Computed values

AuPd3Sn2 (P-3m1), under uniaxial strain of -2% in the [1-100] direction by PW91 => density of states within about 0.2 eV of the Fermi level 0.321 states/eV per atom, energy relative to the unstrained cell 1.683 meV/atom, uniaxial stress, positive in tension -1.561 GPa
BiSb3SeTe5 (R3m) by PET-MAD-S 1.6+D3(BJ) (machine-learned potential) => lowest optical phonon at the zone centre (negative if imaginary) 17.91 cm⁻¹
MnO4RbS (P2_1/c) by PBE+U => lattice constant a 5.665 Å, lattice constant b 9.078 Å, lattice constant c 10.67 Å, β of the conventional cell 109.7 °
MoN (P6_3/mmc) by PBE => volume 10.1 Å³ per atom [experimental value: MoN (P63mc): volume = 10.01 Å³/atom (diffraction)]
Cs2F3Rb (I4/mmm) by PBEsol => volume 25.0 Å³ per atom
P2TaV (C2), (001) biaxial strain, ε = +0.5% by r²SCAN => longest distance from Ta to its first shell of neighbours 2.546 Å, strain normal to the (001) plane -0.217 %
BaO4PbTi (I4mm) by PBE+U => volume 15.3 Å³ per atom
BeZnSeTe (P3m1), -1.5% biaxial strain in the (0001) plane by PBE => energy relative to the unstrained cell 4.402 meV/atom, mean in-plane stress, positive in tension -2.011 GPa
Mn2Se3 (R-3) by PBEsol => volume 17.5 Å³ per atom
Cu3Au-type MnPt3, spin-restricted by LDA => calculated band gap 0.00 eV
double perovskite InO6Sr2Ta by r²SCAN => shortest distance from In to another atom 2.157 Å
CCd2Mn6N (P4/mmm) by revPBE => net magnetic moment 1.85 μB per atom
α-Ga2O3 (R-3c), +2% uniaxial strain along [0001] by r²SCAN => lattice constant a 4.976 Å, lattice constant c 13.74 Å, density 6.338 g/cm³, mean distance to the nearest neighbour 1.937 Å, shortest distance from O to its first shell of neighbours 1.937 Å, longest distance from O to its first shell of neighbours 2.082 Å [experimental value: unstrained Ga2O3 (alpha, R-3c): density = 6.44 g/cm³; unstrained Ga2O3 (α (corundum type), R-3c): a = 4.979, c = 13.429 Å (297 K, X-ray diffraction)]
B2ScTa (Pmn2_1), under uniaxial strain of +1.5% in the [010] direction by PBEsol => longest distance from Ta to its first shell of neighbours 2.610 Å, mean transverse strain -0.293 %
Al3C5Zr3 (P6_3/mmc), under an applied pressure of 4.5 GPa by PBEsol => density of states within about 0.4 eV of the Fermi level 0.093 states/eV per atom
AgMo2Pt (Pmm2) by PET-OMat-S (machine-learned potential) => shear modulus (Hill average) 63.44 GPa, Young's modulus (Hill average) 173.2 GPa
AsCa3Sb (Pmm2), ε_biax = +2% in the (001) plane, all other strains zero by PBE (remark: doubtful) => mean electronic relative permittivity 6.670, long-wavelength refractive index (mean over directions) 2.583
cubic O3PbTi (Pm-3m) by PBE (remark: doubtful) => mean electron effective mass 0.70 electron masses
Cu2Ti3TeP6O24 (R3), -1.5% biaxial strain in the (0001) plane by r²SCAN => calculated band gap 0.69 eV
CaCu2O4Sr (P4/mmm), (001) biaxial strain, ε = -0.5% by PBEsol (remark: doubtful) => mean in-plane stress, positive in tension -2.223 GPa
CoNi2O6W (R3), under an applied pressure of 4 GPa by PBE => calculated band gap 0.00 eV
BiLiO2 (P-6m2) by LDA => mean electron effective mass 1.71 electron masses
AlGaInSb3 (P3m1) by PBEsol => volume 31.6 Å³ per atom
Al3InO8Zn2 (Cm), (010) biaxial strain, ε = -3% by PBE => lattice constant a 16.73 Å, lattice constant b 3.281 Å, lattice constant c 5.377 Å, density 5.148 g/cm³, mean distance to the nearest neighbour 1.898 Å, shortest distance from Al to its first shell of neighbours 1.819 Å